First-principles data

Formula; Symmetry; System; Functional; Result; measured
V6NO; R-3; -; HSE; average DOS within approximately ±0.2 eV of the Fermi level 0.510 states/eV per atom; -
Ca2MnO3; Immm; under uniaxial strain of +2.4% in the [010] direction; HSE; magnetization M 0.0 Bohr magnetons per atom; -
CsRb3Pb2Sb4; Amm2; -; GGA-PBEsol; formation energy -0.3 eV atom⁻¹; -
NbZrW2C4; P2/m; -; r²SCAN; cell volume per atom 11 Å^3/atom; -
SrCuCrS3; P21/m; up-down-up-down spin configuration; GGA-PBEsol; average nearest-neighbor distance ⟨d_NN⟩ 2.419 angstrom; -
Mo2WAl; P4/mmm; -; GGA-PBEsol; elastic Debye temperature θ_D 365.1 K; -
lithium borocarbide; P63/mmc; -; GGA-PBEsol; "a-axis lattice constant 2.740 angstrom; c 6.949 angstrom; crystal density 2.187 g/cm³; average nearest-neighbor distance ⟨d_NN⟩ 1.838 angstrom"; a = 2.75, c = 7.05 Å (hexagonal layered, powder, laboratory X-ray diffraction)
Ti3SnO8; P2; under uniaxial strain of +0.75% in the [100] direction; r2SCANh; calculated E_g (direct) 3.864 eV; -